With r2SCAN meta-GGA, we obtain for tetragonal CrSeBr (chromium selenide bromide) in P42/mmc, No. 131 an electron effective mass m* of 0.14 m₀. Calculations on orthorhombic SiPCl in Pmn21, No. 31 with r2SCAN+rVV10 yield an electron effective mass m* of 0.36 m₀. With r2SCAN+rVV10, we obtain for tetragonal AgPbOBr in P4/nmm, No. 129 an electron effective mass m* of 0.29 m₀. Calculations on orthorhombic K2Ga2As2O7 in Imm2, No. 44 with r2SCAN meta-GGA yield an electron effective mass m* of 1.83 m₀. Calculations on tetragonal GaAl4Sb5O20 in I41md, No. 109 with r2SCAN meta-GGA yield an electron effective mass m* of 0.32 m₀. Calculations on trigonal SbAsTe3 in P-3m1, No. 164 with r2SCAN meta-GGA yield an electron effective mass m* of 0.14 m₀. Calculations on cubic barium tin oxide with r2SCAN+rVV10 yield an electron effective mass m* of 0.21 m₀. Experiment gives BaSnO3 (cubic perovskite, Pm-3m) an electron mass of 0.19 m_e (doped, film, 300 K, FTIR free carrier absorption with Hall carrier concentration). Calculations on monoclinic SrSnS2 in Pm, No. 6 with r2SCAN meta-GGA yield an electron effective mass m* of 0.16 m₀. With r2SCAN meta-GGA, we obtain for orthorhombic BaCaSn2O6 in Pmc21, No. 26 an electron effective mass m* of 0.37 m₀. Calculations on rhombohedral LAO with r2SCAN meta-GGA yield an electron effective mass m* of 0.85 m₀. With r2SCAN meta-GGA, we obtain for monoclinic Ga2NbSbO8 in P2, No. 3 an electron effective mass m* of 0.71 m₀. Calculations on La2ThO4Te in P4/mmm with r2SCAN meta-GGA yield an electron effective mass m* of 0.76 m₀. Calculations on orthorhombic Cu2ZnO2 in C222, No. 21 with r2SCAN meta-GGA yield an electron effective mass m* of 0.71 m₀. Calculations on cubic Li9NS3 in Pm-3m, No. 221 with r2SCAN meta-GGA yield an electron effective mass m* of 0.39 m₀. Calculations on tetragonal LuOI (lutetium oxyiodide) in P4/nmm, No. 129 with r2SCAN+rVV10 yield an electron effective mass m* of 1.95 m₀. With r2SCAN meta-GGA, we obtain for tetragonal AgCuI2 in P4/nmm, No. 129 an electron effective mass m* of 0.28 m₀. Calculations on monoclinic PbWO4 (PWO) in P2/c, No. 13 with r2SCAN meta-GGA yield an electron effective mass m* of 1.81 m₀. With r2SCAN meta-GGA, we obtain for monoclinic SrCaSeS3 in C2, No. 5 an electron effective mass m* of 0.52 m₀. Calculations on orthorhombic Sr3P4 in Fdd2, No. 43 with r2SCAN meta-GGA yield an electron effective mass m* of 0.82 m₀. With r2SCAN meta-GGA, we obtain for MgCd2P2 in P-3m1 an electron effective mass m* of 0.23 m₀. With r2SCAN+rVV10, we obtain for orthorhombic CrSCl (chromium sulfide chloride) in Pmmn, No. 59 an electron effective mass m* of 0.57 m₀. With r2SCAN meta-GGA, we obtain for trigonal SrCd2P2 in P-3m1, No. 164 an electron effective mass m* of 0.18 m₀. Calculations on LuGaGeO5 in Pbam with r2SCAN meta-GGA yield an electron effective mass m* of 0.34 m₀. With r2SCAN+rVV10, we obtain for tetragonal Cd5Te4Cl2 in P42/nmc, No. 137 an electron effective mass m* of 0.14 m₀. Calculations on RbY2CuSe4 in Cmcm with r2SCAN+rVV10 yield an electron effective mass m* of 0.63 m₀. Calculations on orthorhombic SrCu2SiSe4 in I222, No. 23 with r2SCAN meta-GGA yield an electron effective mass m* of 0.40 m₀. Calculations on cuprous bromide-IV with r2SCAN+rVV10 yield an electron effective mass m* of 0.27 m₀. When CuBr (cubic (Td), F-43m) is measured, the electron mass is 0.25 m_e (single crystal). Calculations on orthorhombic Zn3SeS2 in Pmn21, No. 31 with r2SCAN meta-GGA yield an electron effective mass m* of 0.18 m₀. Calculations on orthorhombic In3AsSe3 in Cmc21, No. 36 with r2SCAN+rVV10 yield an electron effective mass m* of 0.13 m₀. Calculations on orthorhombic HfSeI2 in Pnma, No. 62 with r2SCAN+rVV10 yield an electron effective mass m* of 0.90 m₀. With r2SCAN meta-GGA, we obtain for orthorhombic ScGa2N3 in Cmc21, No. 36 an electron effective mass m* of 0.59 m₀. Calculations on Ge2PoO6 in P-31m with r2SCAN meta-GGA yield an electron effective mass m* of 0.86 m₀.